Crystal	Symmetry	Case	observed	Method	Remark	Result
TiSiC2	P3m1, #156	-	-	DFT-LDA	doubtful: it includes the strain energy of another functional's geometry	formation energy -0.1 eV per atom
MnFeCo	I4mm, #107	-	-	MACE-MPA-0 (machine-learned potential)	-	volume 11 Å³ per atom
TiWO5	I4mm, #107	-	-	DFT (PBE)	doubtful	mean electron effective mass 0.39 electron masses
NiMo	P4/mmm, #123	-	-	DFT (PBE)	-	density of states within about 0.2 eV of the Fermi level 1.094 states/eV per atom; mean Fermi velocity 3.824 10⁵ m/s; Drude plasma energy (mean over directions) 6.729 eV; Drude plasma energy (in the basal plane) 7.173 eV; Drude plasma energy (along c) 5.738 eV; resistivity times mean free path, ρλ (mean over directions) 5.540 10⁻¹⁶ Ω m²
Mn3Pd	Pm-3m	-	-	SevenNet-l3i5 (machine-learned potential)	not the ground state	volume 12 Å³ per atom
NaBO2	Amm2	-	NaBO2 (R-3c): formation enthalpy = -977 kJ/mol (298 K)	MACE-MPA-0 (machine-learned potential)	-	formation energy -2.2 eV per atom
Sc3Ga2Al3N8	Cm	-	-	r2SCAN meta-GGA	-	volume 10 Å³ per atom
SnWMoSe6	P3m1, #156	-	-	rev-vdW-DF2	-	volume 22 Å³ per atom
Mo2S3Se	-	sheet	-	DFT (PBE)	doubtful	ionization potential 6.0 eV
Ga3AlP2N2	P3m1	-	-	optB88-vdW	doubtful: it includes the strain energy of another functional's geometry	formation energy -0.3 eV per atom
Hf3SnC2	P-3m1, #164	-	-	r2SCAN meta-GGA	-	density of states within about 0.4 eV of the Fermi level 0.651 states/eV per atom
SnGeS2	Pmc21, #26	-	-	DFT-LDA	-	lowest optical phonon at the zone centre (negative if imaginary) 45.99 cm⁻¹
TiNb2N3	P4/mmm, #123	using the HfNb2N3 cell parameters	-	r2SCAN meta-GGA	-	mean distance to the nearest neighbour 2.207 Å; mean distance from the Ti site to its 6 nearest neighbours 2.214 Å
GeZrO4	P-4m2, #115	-	-	DFT (PBE)	-	formation energy -2.2 eV per atom
BiSbO4	P-4m2	at 4 GPa	-	TPSS	-	theoretical band gap 0.0 eV
Y2GaBN4	P3m1, #156	at 3 GPa	-	SevenNet-0 (machine-learned potential)	-	volume 14 Å³ per atom
Nb4WSi5	R-3m	-	-	PET-MAD-S 1.6 (machine-learned potential)	-	formation energy -0.1 eV per atom
HfNi4Sn	F-43m	+2% biaxial strain in the (001) plane	-	LAK	-	density of states within about 0.2 eV of the Fermi level 0.779 states/eV per atom
InBSb2	P3m1, #156	-	-	PET-OMat-S (machine-learned potential)	-	formation energy 0.4 eV per atom
Nb3Ga	Pm-3m, #221	-	Nb3Ga (Pm-3n): volume = 17.21 Å³/atom (diffraction)	PET-MAD-S 1.6 (machine-learned potential)	-	volume 17 Å³ per atom
Cu2InGaSe4	I-42m, #121	+0.75% uniaxial deformation along [001]	-	DFT (PBE)	-	volume 24 Å³ per atom
In6GaAs7	R3m, #160	-	-	DFT-LDA	-	volume 27 Å³ per atom
TiReS3Se	P3m1, #156	-	-	DFT-LDA	doubtful	density of states within about 0.4 eV of the Fermi level 0.568 states/eV per atom
Cd2SSe	R3m, #160	-	-	vdW-DF-cx	-	volume 26 Å³ per atom
InLi7O4	C2/m, #12	-	-	SevenNet-l3i5 (machine-learned potential)	-	volume 13 Å³ per atom
NbTi3O8	C222, #21	-	-	MACE-MPA-0 (machine-learned potential)	without LO-TO splitting	highest zone-center phonon frequency 621 cm⁻¹
MoC	P63/mmc	-	MoC (phase not stated): density = 8.78 g/cm³ (293 K, theoretical, from lattice parameters)	DFT (PBEsol)	-	density 7.615 g/cm³; mean distance to the nearest neighbour 2.057 Å; lattice constant a 3.562 Å; lattice constant c 4.284 Å; mean distance from the Mo site to its 4 nearest neighbours 2.078 Å
T′-samarium cuprate	-	using the Pr2CuO4 cell parameters	-	DFT (PBEsol)	-	net magnetic moment 1.4 μB per atom
AlIn2Ga3N6	Cm, #8	+1.5% uniaxial deformation along [100]	-	DFT (PBE)	-	hole mass (harmonic mean over directions) 0.327 m_e; energy relative to the unstrained cell 1.918 meV/atom; uniaxial stress, positive in tension 3.277 GPa
6H-silicon carbide	P63mc, #186	-	a = 3.08, c = 15.1 Å (α, 298 K), density = 3.21 g/cm³ (6H)	DFT (PBEsol)	-	lattice constant a 3.084 Å; lattice constant c 15.13 Å; density 3.204 g/cm³; mean distance to the nearest neighbour 1.889 Å; shortest distance from Si to another atom 1.888 Å
rock-salt vanadium monocarbide	-	-	-	optB86b-vdW	without LO-TO splitting	highest zone-center phonon frequency 556 cm⁻¹
Ba3Ti2SnO9	Amm2, #38	+2.4% uniaxial deformation along [001]	-	DFT (PBE)	-	theoretical band gap 2.4 eV